Calculated properties

* ordered InP0.2Sb0.8 in R3m, rhombohedral: PBEsol formation energy -0.07 eV/atom
* MoVS4 in Amm2, orthorhombic: TASK density of states within about 0.2 eV of the Fermi level 0.410 states/eV per atom
* Co6N in P-31m, trigonal: r2SCAN magnetic moment 1.64 μB/atom
* zinc blende cadmium(II) telluride: PBEsol mean lattice thermal conductivity at 300 K 6.621 W/(m K), mean lattice thermal conductivity at 300 K with a single isotope of each element 6.782 W/(m K) [measured: thermal conductivity = 7.5 W/(m K) (300 K)]
* CsRb4I5 in Immm: TASK electron effective mass 0.39 m_e
* InZnZr2 in Pmmm, orthorhombic: PBEsol resistivity at 300 K 23.7 μΩ cm
* Ca2AuPd in P4/mmm: HSE06 volume 23.3 Å³/atom
* Ni2LaBaAs2 in P-3m1, trigonal: TPSS density of states within about 0.2 eV of the Fermi level 0.433 states/eV per atom
* BaLaZn2Ga2 in P-3m1: SevenNet-l3i5 (machine-learned potential) shear modulus (Hill average) 14.27 GPa, Young's modulus (Hill average) 38.47 GPa, elastic constant C11 76.70 GPa, elastic constant C12 31.07 GPa, elastic constant C13 32.55 GPa, elastic constant C33 46.09 GPa
* PdRhTa2 in P4/mmm, tetragonal: SOGGA11 density of states within about 0.2 eV of the Fermi level 0.815 states/eV per atom, mean Fermi velocity 4.654 10⁵ m/s, Drude plasma energy (mean over directions) 6.086 eV, Drude plasma energy (in the basal plane) 6.209 eV, Drude plasma energy (along c) 5.833 eV, resistivity times mean free path, ρλ (mean over directions) 7.322 10⁻¹⁶ Ω m²
* InBPSb in R3m, rhombohedral: PBEsol bulk modulus 77 GPa
* TlY2RbS4 in P-6m2, hexagonal: PET-OMat-S (machine-learned potential) lowest optical phonon at the zone centre (negative if imaginary) 37.79 cm⁻¹, mean lattice thermal conductivity at 300 K 1.640 W/(m K), lattice thermal conductivity across the c axis at 300 K 2.216 W/(m K), lattice thermal conductivity along the c axis at 300 K 0.488 W/(m K), mean lattice thermal conductivity at 300 K with a single isotope of each element 1.647 W/(m K)
* Ni2PtMo in Pmm2, orthorhombic: MACE-MPA-0 (machine-learned potential) formation energy -0.10 eV/atom
* NiCoLaP2 in I-4m2, tetragonal, biaxial ε_∥ = +2%, (001) plane: PBEsol+SOC magnetic moment 0.22 μB/atom
* BiAgLi2Br6 in R3, rhombohedral, biaxial ε_∥ = +1%, (0001) plane: mTASK calculated smallest direct gap 3.953 eV
* V2NbSi in Ama2, orthorhombic: PET-OMat-S (machine-learned potential) volume 14.4 Å³/atom
* Rh9V2Ti in P-3m1, trigonal: MACE-MPA-0 (machine-learned potential) formation energy -0.46 eV/atom
* CoFeSc3Mg in I4/mmm, tetragonal: HSE06 calculated band gap 0.00 eV
* NbVN2 in Pmm2, 2 + 2 superlattice: PBEsol density 7.472 g/cm³, mean distance to the nearest neighbour 2.115 Å, lattice constant a 2.748 Å, lattice constant b 2.839 Å, lattice constant c 9.792 Å, mean distance from Nb to its 6 nearest neighbours 2.170 Å
* Sn2CdBeSbAs3 in Cm, monoclinic, biaxial ε_∥ = -1.2%, (001) plane: r2SCAN (remark: without LO-TO splitting) highest zone-center phonon 479 cm-1
* Ti2Ta2Mn in Fmmm: HSE06 density of states within about 0.4 eV of the Fermi level 0.614 states/eV per atom
* PbNa2S2 in P-3m1, trigonal: r2SCAN electron effective mass 0.34 m_e
* Cu3ScY2O6 in C2/m, monoclinic: PBEsol (remark: without LO-TO splitting) highest zone-center phonon 682 cm-1
* TlKRb2I4 in P2/m, monoclinic, -1.2% axial strain in the [100] direction: HSE06 calculated band gap 4.27 eV
* InB3P3Sb in R3m, rhombohedral: PBEsol elastic Debye temperature 429.0 K
* selenium monosulfide (SeS) in P1, triclinic, biaxial ε_∥ = -1.5%, (010) plane: r²SCAN+rVV10 (remark: doubtful: it relaxed to a cell whose proportions differ from the given one's by over 8%) energy relative to the unstrained cell 2.011 meV/atom, mean in-plane stress, positive in tension -0.835 GPa
* GaAu2AgBa in I-4m2, tetragonal: HSE12 density of states within about 0.2 eV of the Fermi level 0.339 states/eV per atom
* SnRh2Cd in Fm-3m, cubic: WC density of states within about 0.2 eV of the Fermi level 0.665 states/eV per atom, mean Fermi velocity 3.742 10⁵ m/s
* AlB2N3 in I-4m2, tetragonal, biaxial ε_∥ = -0.5%, (001) plane: HSE06 calculated smallest direct gap 5.050 eV
* Co3PtSr2 in R-3m, rhombohedral: MACE-MPA-0 (machine-learned potential) volume 18.1 Å³/atom
* Sc2MgN in R-3m, rhombohedral: HSE06 formation energy -1.05 eV/atom
* K2SiH6 in P-3m1: PET-OMat-S+D3(BJ) (machine-learned potential) formation energy -0.25 eV/atom